Within DFT (r2SCAN), the (001) surface of Hf2Ti2C3 in C2/m is found to have a surface energy of 2.27 J/m².

rhombohedral perovskite AlLaO3 was studied in DFT (r2SCAN), where its shear modulus equals 110 GPa and its Young's modulus equals 280 GPa.

AuInTi6 in Pm-3 was studied in DFT (r2SCAN), where its net magnetic moment equals 0.00 μB per atom.

Within r2SCAN+rVV10, CsNaF2 in P4/nmm is found to have a density of 4.22 g/cm³, an energy above competing phases of 20 meV/atom and a cohesive energy of 3.85 eV/atom.

Within DFT (r2SCAN), HfTi2P in Cmcm is found to have a density of 7.66 g/cm³, an energy above competing phases of -23 meV/atom, a cohesive energy of 5.73 eV/atom and a states at Fermi level of 0.72 per eV per atom.

Within hybrid DFT (HSE06), MoO3Y in Pnma (remark: without spin-orbit coupling) is found to have a least vertical distance from the electrons' band to the next, near its edge, in HSE06, up to 5 eV of 0.31 eV.

Within r2SCAN+rVV10, harmonic, Sb2OSeS in C2/m is found to have a lowest optical phonon at Γ (negative if imaginary) by r2SCAN of 29 cm⁻¹, a highest phonon at Γ without the LO shift by r2SCAN of 610 cm⁻¹, a lowest phonon among the waves that double the cell (negative if imaginary) by r2SCAN of -6 cm⁻¹ and a top of the phonon spectrum by r2SCAN of 641 cm⁻¹.

In the lab, BeNaSb (P63/mmc) shows a volume of 23.10 Å³/atom (diffraction). BeNaSb in P6_3/mmc was studied in DFT (r2SCAN), where its volume equals 23.1 Å³ per atom.

Within hybrid DFT (HSE06), Cu2GeSe3 in Cc is found to have a lattice thermal conductivity in its best direction at 300 K by the Boltzmann equation in HSE06 of 3.28 W/(m K).

Within DFT (r2SCAN), Sc5AsS4 in Immm is found to have a resistivity at 300 K of a square wire 8 nm wide in r2SCAN, with any correction for spin-orbit coupling of 40.7 μΩ cm, a Drude lifetime of the electrons at 300 K in r2SCAN, with any correction for spin-orbit coupling of 5.2 fs, a phonon-limited resistivity at 77 K by Ziman's formula in r2SCAN, with any correction for spin-orbit coupling of 4.82 μΩ cm, a plasma energy in r2SCAN, with any correction for spin-orbit coupling of 5.43 eV, a rise of the phonon-limited resistivity with temperature at 300 K in r2SCAN, with any correction for spin-orbit coupling of 0.365 % per K and a ratio of the highest to the lowest resistivity by direction of 1.08.

Within hybrid DFT (HSE06), O5Sr2Zn3 in Immm is found to have a formation energy of -1.94 eV per atom.

SrLa2Ga6 in P6/mmm was studied in DFT (r2SCAN), where its resistivity at 300 K equals 86.8 μΩ cm.